First-principles data

We ran r²SCAN+D3(BJ) on C10H10Cl4N2Pt (C2/m, monoclinic) (at 6 GPa) and found that its a is 9.275 Å, its lattice constant b is 11.20 Å, its c-axis length is 6.561 Å, its density is 3.175 g/cm3, its average distance from each atom to its closest neighbor is 1.314 Å and its shortest center-to-vertex distance in the C coordination polyhedron is 1.073 Å. Measurements on C10H10Cl4N2Pt (C2/m) find b = 11.695 Å (single crystal, 173 K, single-crystal X-ray diffraction, on the paper's own axes).
When KIBr (Cm, monoclinic) is calculated with DFT-PBEsol, the density is 3.335 g/cm3, the average distance from each atom to its closest neighbor is 3.028 Å, the a is 19.22 Å, the lattice constant b is 6.315 Å, the c-axis length is 9.078 Å and the cell angle beta (conventional cell) is 117.3 degrees.
When ScNi6Zn (P-6m2) is calculated with hybrid DFT (HSE06), the net spin moment is 0.31 μB per atom.
We ran HSEsol on BaSc2FeO6 (R-3, rhombohedral) and found that its net spin moment is 0.20 μB per atom.